Computed values

Crystal; Space group; System; experiment; Functional; Remark; Result
Ca4SnSe2S3; Cmcm; (010) surface; -; r²SCAN; -; ionization potential 3.9 eV
Ca2Lu2Si2O9; P21/c; -; -; r²SCAN; -; calculated band gap 5.1 eV
α-lithium metaaluminate; -; -; -; r²SCAN; -; calculated least direct gap 7.60 eV
Mg6GeO8; Cmcm; -; -; HSE; -; formation energy -2.6 eV per atom
Cs2WO(O2)F4; Cmc21; -; -; DD-r2SCANH with spin-orbit coupling; -; excess of the least direct gap over the band gap by DD-r2SCANH 0.00 eV
La4Cu3RhO12; P21/c; -; -; r²SCAN; -; bulk modulus 161 GPa
Mn2FeN3(112) surface; I4/mmm; -; -; r²SCAN; -; surface energy 1.3 J/m²
Mg2SnSeI4(041) surface; Cmcm; -; -; r²SCAN; perhaps lowered by a distortion; surface energy 0.0 J/m²
CaMgS2; I41/amd; -; -; r²SCAN; -; "binding energy of a hydrogen-like donor 22.7 meV; orbital radius of a hydrogen-like donor 13.4 Å; static permittivity that screens a point charge 22.7"
Hf2Zr5B4N4(10-18) surface; P63/mmc; -; -; r²SCAN; -; work function 3.9 eV
carborundum; P3; -; "SiC (phase not stated): cohesive energy 1230 kJ/mol; SiC (α (hexagonal), P63mc): density 3.21 g/cm³"; r²SCAN; -; "density 3.21 g/cm³; energy above competing phases 25 meV/atom; cohesive energy 6.42 eV/atom"
cupric nitrate; P21/c; -; Cu(NO3)2 (Pmn21): volume 12.92 Å³/atom (diffraction); r2SCAN+U+rVV10; -; volume 11 Å³ per atom
CsHfReN4; P-3; -; -; r2SCAN+rVV10; -; "density 6.53 g/cm³; energy above competing phases 81 meV/atom; cohesive energy 5.76 eV/atom"
RbZn4SbTe3O16; P2/m; -; -; GGA-PBEsol; -; formation energy -1.3 eV per atom
HfZr3Sn4O12; P1; -; -; HSEsol; -; formation energy -2.7 eV per atom
Sc3HfC2; R-3m; -; -; r²SCAN; -; formation energy -0.6 eV per atom
TaFeP(210) surface; Pnma; -; -; RPBE; -; adsorption energy of whole N2 in RPBE -0.49 eV
LiMg15Al2Te18; P-1; Na substituting for Mg; -; the study of a defect (r2SCAN, against HSE06's band edges); -; dopant's formation energy in mid-gap 0.57 eV
Pd3Au3Zn2Al4(001) surface; P1; -; -; r²SCAN; -; surface energy 1.1 J/m²
Cs5La12Ga18Ge10; Pmm2; -; -; r2SCAN+rVV10; -; "density 5.41 g/cm³; energy above competing phases 36 meV/atom; cohesive energy 4.04 eV/atom; states at Fermi level 0.29 per eV per atom"
Zn5Te4Se; C2; -; -; r²SCAN; -; "density 5.57 g/cm³; energy above competing phases 11 meV/atom; cohesive energy 2.51 eV/atom"
KLiY2Ge2S6; P21/m; -; -; r2SCAN+rVV10; -; calculated least direct gap 1.25 eV
Mn8VSi15O40; P-1; -; -; r2SCAN+U; -; volume 10 Å³ per atom
KVO3·H2O; P212121; -; -; r²SCAN; -; "density 2.60 g/cm³; energy above competing phases 13 meV/atom; cohesive energy 4.66 eV/atom"
Hf3InN(111) surface; Pm-3m; -; -; r²SCAN; -; work function 4.5 eV
orthorhombic lanthanum lutetium oxide; -; -; -; r²SCAN; -; "density 8.17 g/cm³; energy above competing phases -10 meV/atom; cohesive energy 7.11 eV/atom"
La2CdNiO6; P21/c; -; -; the study of doping limits (r2SCAN, against HSE06's band edges); -; "p-type doping limit above the valence-band top 0.59 eV; n-type doping limit below the conduction-band bottom 0.58 eV; lower doping limit 0.58 eV"
PdSbO4; Cmmm; -; -; r²SCAN; -; formation energy -1.0 eV per atom
Sr9Bi2Te6; P-3m1; -; -; r2SCAN+rVV10; -; formation energy -1.7 eV per atom
Sc3Zr3Ni2; Cm; -; -; r²SCAN; -; formation energy -0.2 eV per atom
Zn2InAl3Se8; C2; -; -; r2SCAN+rVV10; -; "density 4.66 g/cm³; energy above competing phases 18 meV/atom; cohesive energy 3.67 eV/atom"
Ga5Al3GeO14; P1; -; -; GGA-PBEsol; -; net magnetic moment 0.0 μB per atom